We ran HSE06 on tetragonal Ti2TaMoRh2 (#99) (lattice fixed to that of Ti2TaMoCu2) and found that its computed VBM–CBM gap is 0.00 eV.
We ran EV93 on tetragonal CsLiZnTe2 (#119) and found that its reciprocal of the direction-averaged inverse hole effective mass is 0.534 m_e.
We ran BEEF-vdW on tetragonal ZnV2O4 (#141) (at a pressure of 6 GPa) and found that its electronic DOS in a window of about ±0.4 eV centered on the Fermi energy is 0.567 states/eV per atom and its maximum spin magnetic moment on a single atom is 1.591 μ_B. In the lab, ZnV2O4 (I41/amd) at ambient pressure shows an ordered moment of 0.65 μB (for V, 1.8 K, neutron powder diffraction).
We ran SevenNet-0 (machine-learned potential) on PtAuO2 (P2/m) and found that its lowest optical-branch frequency at the BZ center (negative for an imaginary mode) is -50.37 cm^-1.
When orthorhombic NbMo5 (#65) is calculated with HSE06, the lowest optical-branch frequency at the BZ center (negative for an imaginary mode) is 171.5 cm^-1.
We ran PBEsol on PbAu2SiS4 (I222) (remark: doubtful: it relaxed to a cell whose proportions differ from the given one's by over 8%) and found that its electron band mass is 0.37 m_e.
We ran TM on rhombohedral NaScBi2O6 (#146) (remark: doubtful: the cell isn't fully relaxed) and found that its ΔH_f is -1.86 eV per atom.
When monoclinic MnFeCo3Ni2Pd (#15) is calculated with HSE06, the magnetization M is 1.88 μB per atom.
When tetragonal Cs2MoBr5I (#107) is calculated with SevenNet-l3i5 (machine-learned potential), the elastic tensor component C44 is 4.21 GPa, the VRH Poisson's ratio is 0.300, the longitudinal wave speed c_L in a polycrystal is 1.712 km/s, the v_t (polycrystal) is 0.916 km/s and the elastic Debye temperature θ_D is 89.58 K.
When BaSrO4 (C2/m) (at 8 GPa) is calculated with evGW@r2SCAN, the computed VBM–CBM gap is 5.24 eV.
When Ti6InGaN2 (P4/mmm) is calculated with PET-OMAD-S (machine-learned potential), the V/N is 13.8 Å3/atom.
When Cu3AgAl4O8 (R-3m) is calculated with r2SCAN+D4, the ΔH_f is -2.28 eV per atom.
We ran PBEsol on monoclinic InNbO4 (#13) and found that its electron band mass is 1.09 m_e.
We ran PBEsol on rhombohedral PbSi8C (#160) and found that its lowest optical-branch frequency at the BZ center (negative for an imaginary mode) is 35.54 cm^-1.
When Cs2InBr5 (P4/mmm) is calculated with PBEsol, the bulk modulus K is 11 GPa.
When NiPt2Cu5 (Pmmm) is calculated with r2SCAN, the ΔH_f is -0.08 eV per atom.